Simulation summary

formula; space group; case; observed; theory; remark; highest Γ-point phonon frequency [cm⁻¹]
rock salt ZrAs; -; -; -; PET-MAD-S 1.6 (machine-learned potential); without LO-TO splitting; 224
Ca₂CdZnSe₄; P4/mmm, No. 123; -; -; SevenNet-l3i5 (machine-learned potential); without LO-TO splitting; 216
InGaAl₂P₄; P3m1, No. 156; +1.5% equibiaxial strain in (0001); -; PET-OMat-S (machine-learned potential); without LO-TO splitting; 427
MnPtTe₂; P-3m1, No. 164; -; -; PET-OMat-S (machine-learned potential); without LO-TO splitting; 159
HfNCl; R-3m; +0.8% biaxial strain in the (0001) plane; unstrained HfNCl (R-3m): highest zone-centre phonon = 633 cm⁻¹ (Raman spectroscopy); PBE+D3(BJ); without LO-TO splitting; 607
In₂SeS; R3m, No. 160; under uniaxial strain of +0.75% in the [0001] direction; -; PET-OMat-S+D3(BJ) (machine-learned potential); without LO-TO splitting; 261
W₂Mo₂S₇Se; P3m1, No. 156; -; -; SevenNet-l3i5+D3(BJ) (machine-learned potential); without LO-TO splitting; 464
Fe₃Co₂Ni; P-3m1, No. 164; -; -; MACE-MPA-0 (machine-learned potential); without LO-TO splitting; 233
Hf2N2Te; P-3m1; -; -; DFT (PBEsol); without LO-TO splitting; 574
BaHfO2S; P4/mmm; -; -; CHGNet 0.3.0 (machine-learned potential); without LO-TO splitting; 341
ScAlN₂; P4/mmm, No. 123; -; -; DFT-LDA; without LO-TO splitting; 654
Fe₂CoNi; P-6m2, No. 187; -; -; SevenNet-0 (machine-learned potential); without LO-TO splitting; 294
4H-SnS2; P63mc; +0.8% biaxial strain in the (0001) plane; unstrained SnS2 (P-3m1): highest zone-centre phonon = 339 cm⁻¹ (single crystal, room-temperature far-infrared reflectivity); PBE+D3(BJ); without LO-TO splitting; 344
L12 Ni₃Fe; -; -; -; EAM (force field); without LO-TO splitting; 311
Cu₂Al₃; P-3m1, No. 164; -; -; r2SCAN meta-GGA; without LO-TO splitting; 360
WS₂; -; 2D sheet; -; GFN1-xTB (tight binding); without LO-TO splitting; 450
rock-salt HfC; Fm-3m; -; -; DFT (PBE); without LO-TO splitting; 426
ScCu₂; I4/mmm, No. 139; -; -; PET-MAD-S 1.6 (machine-learned potential); without LO-TO splitting; 254
MoOS; F-43m, No. 216; +5.4% shear, axes [001] and [110]; -; DFT (PBEsol); without LO-TO splitting; 431
PbSnSeTe; R3m, No. 160; -; -; vdW-DF; without LO-TO splitting; 133
MoP; P-6m2; -3% biaxial strain in the (10-10) plane; unstrained MoP (P-6m2): highest zone-centre phonon = 409 cm⁻¹ (single crystal, Raman at room temperature); r2SCAN meta-GGA; without LO-TO splitting; 437
CdHg₃Te₄; P-4m2, No. 115; -; -; PET-OMat-S (machine-learned potential); without LO-TO splitting; 136
BAl₂Sb₂As; P3m1, No. 156; -; -; SevenNet-l3i5 (machine-learned potential); without LO-TO splitting; 380
YScInN₃; P3m1, No. 156; +3% equibiaxial strain in (0001); -; DFT (PBE); without LO-TO splitting; 539
alpha-MoSi2; I4/mmm; +2.4% uniaxial strain along [001]; unstrained MoSi2 (I4/mmm): highest zone-centre phonon = 440 cm⁻¹ (Raman scattering); DFT (PBE); without LO-TO splitting; 390
ScGa₂Al₃N₆; Cm, No. 8; -; -; PET-MAD-S 1.6 (machine-learned potential); without LO-TO splitting; 775
delafossite CuAlO2; R-3m; -; highest zone-centre phonon = 773 cm⁻¹ (delafossite 3R, powder, 300 K, Raman spectroscopy); DFT (PBE); without LO-TO splitting; 731
NbSiC₂; P3m1, No. 156; -; -; PET-OMat-S (machine-learned potential); without LO-TO splitting; 772
CdZnS₂; R3m, No. 160; -; -; DFT (PBEsol); without LO-TO splitting; 325
NaKNb₂O₆; R3, No. 146; -; -; MACE-MPA-0 (machine-learned potential); without LO-TO splitting; 877
SnGeO2; P4/nmm; -1.5% biaxial strain in the (001) plane; -; r2SCAN+rVV10; without LO-TO splitting; 571
tetragonal WSi₂; I4/mmm, No. 139; -1.6% equibiaxial strain in (001); WSi2 (I4/mmm): highest zone-centre phonon = 450 cm⁻¹ (film, Raman scattering); DFT (PBE); without LO-TO splitting; 431